Computed values

1. CoI3 in C2/m, isolated sheet, 1 layer: rVV10 computed bandgap energy 0.83 eV
2. NbGa (001) in I4_1/amd, 9.8 Å film: PBEsol computed bandgap energy 0.00 eV
3. NbWMoSe6 in Cm, sheet, 2 layers: r2SCAN+D3(BJ) computed bandgap energy 0.00 eV
4. Sr2Ca2Mg in I4/mmm, (110) surface, 14.7 Å film: HSE06 computed bandgap energy 0.00 eV
5. Ca8Mg2In (100) in Imm2, 8.2 Å film: HSE03 computed bandgap energy 0.00 eV
6. BaCrS2 in P4/nmm, (100) surface, 4.5 Å film: HISS (remark: doubtful) computed bandgap energy 1.75 eV
7. MgVI4 in P2/m, sheet, 1 layer: PBEsol+DMFT computed bandgap energy 2.25 eV
8. μ-phase Ta7Ni6: HISS computed bandgap energy 0.00 eV
9. Bi2Sb2S3Te3 in P2/m, isolated sheet, 2 layers: HSE06+D3 computed bandgap energy 0.49 eV
10. Ga2AlN2As (100) in Imm2, 3.4 Å film: HSE03 computed bandgap energy 0.76 eV
11. Zr2In in Cmcm: HSE06 computed bandgap energy 0.00 eV
12. Nb3Co in Pm-3n: r2SCAN computed bandgap energy 0.00 eV
13. BaPt4Si4, slab model of the (100) surface, about 13 Å thick (on the ordered crystal's own axes), with Pd for the outermost Pt: HSE06 computed bandgap energy 0.00 eV
14. beta-CsBiS2: r2SCAN+SOC computed bandgap energy 1.73 eV; vs measured: band gap = 1.43 eV (β, CsSbS2 type)
15. Ti3Mo2Al in P4/mmm: HSE06 computed bandgap energy 0.00 eV
16. Ca2PtAu in P4/mmm: HSE06 computed bandgap energy 0.00 eV
17. Au4In2Sb in R-3m, (11-20) surface, 7.2 Å film: HSE06 computed bandgap energy 0.00 eV
18. Mg2FeGa3 in P6_3/mmc: LDA computed bandgap energy 0.00 eV
19. IrSbS in Pca21: HISS computed bandgap energy 2.15 eV
20. La3CSb in Pm-3m: r2SCAN-L computed bandgap energy 0.00 eV
21. Be2SiGePSbAs2 in P1: B1WC computed bandgap energy 0.78 eV
22. UWB4 in Cmmm: AM05 computed bandgap energy 0.00 eV
23. MoGaO4 in I41md: BEEF-vdW computed bandgap energy 0.25 eV
24. Pd2Ni6N in Fm-3m: LDA computed bandgap energy 0.00 eV
25. Hf2VC3 in I4/mmm: HSE12s computed bandgap energy 0.00 eV
26. YAsO (100) in Imm2, 5.9 Å film: PBEsol computed bandgap energy 0.00 eV
27. La2CoAlO6 (11-20) in R-3, 5.4 Å film: PBEsol+SOC (remark: doubtful: the gap is so narrow that the bands may be crossed or inverted) computed bandgap energy 0.08 eV
28. TeSe2 in R-3m, isolated sheet, 1 layer: HSE06+D3 computed bandgap energy 0.87 eV
29. AgCdAlTe3 (010) in Cm, 11.1 Å film: HSE06 computed bandgap energy 2.33 eV
30. WRu2Si, slab model of the (110) surface, about 8 Å thick (on the ordered crystal's own axes), with Co for the outermost Ru: HSE06 computed bandgap energy 0.00 eV
31. RhNi2Al3 in P4/mmm: PBEsol computed bandgap energy 0.00 eV
32. layered perovskite Sr2MoO4: AM05 computed bandgap energy 0.00 eV; vs measured: band gap = 0 eV (a metal, no gap)